{"formula": "Bi1 Br1 Hg2", "sg": "R3m", "xc": "DFT-LDA", "volume per atom [Å³ per atom]": 35}
{"formula": "Mo1 O9 W2", "sg": "Cmmm", "case": "-1% uniaxial strain along [100]", "xc": "DFT (PBE)", "volume per atom [Å³ per atom]": 15}
{"formula": "Be1 Bi1 Li1", "sg": "P4/nmm", "xc": "WC", "volume per atom [Å³ per atom]": 19}
{"formula": "Ga2Al2SbPAs2", "sg": "Aem2", "case": "-1.5% biaxial strain in the (010) plane", "xc": "DFT (PBEsol)", "volume per atom [Å³ per atom]": 23}
{"formula": "Ni1 S2 Se2 Ti2", "sg": "Cm", "case": "-3% uniaxial strain along [100]", "xc": "DFT (PBEsol)", "volume per atom [Å³ per atom]": 16}
{"formula": "Al2 As1 P1", "sg": "Pmn2₁", "xc": "GFN1-xTB (tight binding)", "volume per atom [Å³ per atom]": 21}
{"formula": "Al1 Ga2 N2 Sb1", "sg": "P3m1", "xc": "WC", "volume per atom [Å³ per atom]": 16}
{"formula": "As1 Mn2", "sg": "P4/nmm", "case": "+2.4% uniaxial strain along [110]", "xc": "MACE-MPA-0 (machine-learned potential)", "volume per atom [Å³ per atom]": 14, "measured": "unstrained As1 Mn2 (P4/nmm): volume = 14.86 Å³/atom (diffraction)"}
{"formula": "Mg1 O3 Zn2", "sg": "Cmc2₁", "case": "Cmc21 order with 44% unlike pairs", "xc": "MACE-MPA-0 (machine-learned potential)", "volume per atom [Å³ per atom]": 12}
{"formula": "Ca2 O6 Ti1 Zr1", "sg": "P4/mmm", "case": "at 2 GPa", "xc": "rigid-ion Morse (force field)", "volume per atom [Å³ per atom]": 13}
{"formula": "rutile NbO₂", "xc": "r2SCAN meta-GGA", "volume per atom [Å³ per atom]": 12, "measured": "NbO2 (I41/a): volume = 11.69 Å³/atom (diffraction)"}
{"formula": "N3 Nb2 Ta1", "sg": "R32", "case": "-3% biaxial strain in the (0001) plane", "xc": "DFT (PBE)", "volume per atom [Å³ per atom]": 10}
{"formula": "SiTeO4", "sg": "Cmmm", "case": "at 20 GPa", "xc": "DFT (PBE)", "volume per atom [Å³ per atom]": 10}
{"formula": "MgZn4O5", "sg": "P3m1", "xc": "PET-OMat-S (machine-learned potential)", "volume per atom [Å³ per atom]": 12}
{"formula": "Li", "sg": "Im3̄m", "xc": "optB88-vdW", "volume per atom [Å³ per atom]": 20, "measured": "volume = 21.61 Å³/atom (293 K, diffraction)"}
{"formula": "hexagonal diamond Si", "sg": "P63/mmc", "xc": "DFT-LDA", "volume per atom [Å³ per atom]": 20, "measured": "Si (Fd-3m): volume = 20.02 Å³/atom (298 K, diffraction)"}